Simulation summary

nickel orthotitanate in Fd-3m by harmonic phonons (r2SCAN, with PBEsol+U's Born charges) => r2SCAN wavenumber of the lowest Γ-point optical phonon (negative when imaginary) 162 cm-1, max. phonon frequency at q = 0 (r2SCAN, without NAC) 749 cm-1, lowest wavenumber of the cell-doubling phonons calculated with r2SCAN (negative if imaginary) 112 cm-1, r2SCAN imaginary soft-mode frequency (most negative value, 0 if none) 0 cm-1, highest phonon frequency calculated with r2SCAN 778 cm-1, avg. phonon freq. (DFT, r2SCAN) 365 cm-1
TiMo7 in P4/mmm by DFT-r2SCAN => calculated band gap 0.00 eV
CaNi5 in P6/mmm by DFT-r2SCAN => maximum magnetic moment on an individual atom 0.62 μB, saturation magnetization 0.38 T, magnitude of the spin polarization at the Fermi level 69 %, E(lowest non-FM order) − E(FM) 30 meV per magnetic atom
Ce5Ti2O12(11-1) surface in C2/m by DFT-r2SCAN => surface energy σ 0.92 J m⁻²
calcium orthostannate in Pbam by ensemble Monte Carlo (on r2SCAN's valleys corrected by HSE06) => electron v_avg from x = 0 to 50 nm under an applied field of 300 kV/cm 1.57 10⁷ cm/s, electron drift velocity under an applied field of 300 kV/cm 1.62 10⁷ cm/s
Li2Ti6O13 in C2/m by r2SCANh => calculated smallest direct gap 4.35 eV, density 3.28 g/cm^3, energy above the lowest-energy combination of other phases 28 meV/atom [observed: band gap 3.52 eV (powder)]
Ca2VO3 in Immm by r2SCAN+U => G-modulus 89 GPa, modulus of elasticity 219 GPa
HgSnSe in Cmme by r2SCAN+rVV10, for the best-conducting or the mean polarisation (remark: above a zero of ε1 at 0.89 eV that is too damped to count) => ħω_p of the lowest plasmon (most conductive polarisation or polarisation average) 13.96 eV
Cu2HgGeTeS3 in Cm by Boltzmann equation in r2SCAN => relative coherence contribution to the lattice thermal conductivity at 300 K (r2SCAN) 7.20 %, highest-to-lowest directional ratio of lattice thermal conductivity κl at 300 K obtained by solving the BTE with r2SCAN force constants 1.32, lowest directional κL at 300 K (r2SCAN, phonon BTE) 1.09 W m-1 K-1, mean relative phonon linewidth at 300 K (r2SCAN) 4.1 %, directionally averaged lattice thermal conductivity κL at 300 K from the r2SCAN phonon BTE 1.33 W m-1 K-1
La3BiO6 in P21/c, temperature: 300 by Boltzmann equation in r2SCAN => directionally averaged lattice thermal conductivity κL at 300 K from the r2SCAN phonon BTE 1.64 W m-1 K-1, minimum over directions of the r2SCAN lattice thermal conductivity (LTC) at 300 K 1.49 W m-1 K-1, ratio of the largest to the smallest principal lattice thermal conductivity at 300 K calculated with r2SCAN 1.15, mean relative phonon linewidth at 300 K (r2SCAN) 5.3 %, ratio of coherence conductivity κc to total lattice thermal conductivity κL at 300 K (BTE with the r2SCAN functional) 34.86 %
NaSc3(H2PO3)6(HPO3)2 in P-1 by r2SCAN+rVV10 => calculated band gap 5.78 eV
BaIn2Al2 in I4/mmm by DFT-r2SCAN => atomic volume 26.7 Å^3/atom
InSiTe3 in P-31m by AMSET without the carriers' screening of phonons (r2SCAN's bands fitted to HSE06's, with spin-orbit coupling) => AMSET thermopower at n = 10¹⁹ cm⁻³ and T = 900 K -414 uV/K, Fröhlich scattering rate for electrons in the pristine material at 900 K 138.2 per ps, relative contribution of polar optical phonons to electron scattering in the pure crystal at 900 K 93 %
GeAsSe in Pnna by r2SCAN+rVV10 => density 4.88 g/cm^3, energy above the lowest-energy combination of other phases -23 meV/atom, E_coh 3.48 eV atom⁻¹ [observed: density 5.03 g/cm³ (X-ray density, X-ray diffraction)]
Pb2YSbO6 in C2/c by HSE06, with r2SCAN's spin-orbit correction => calculated photodiode band gap 3.64 eV
Hg2ZnTe3 in Cc, temperature: 300 by Boltzmann equation in PBEsol (remark: without scattering by electrons) => average phonon thermal conductivity at 300 K from Boltzmann transport with the PBEsol functional 1.29 W m-1 K-1, smallest principal value of the PBEsol BTE lattice thermal conductivity tensor at 300 K 1.16 W m-1 K-1, κL,max/κL,min at 300 K from the PBEsol phonon BTE 1.18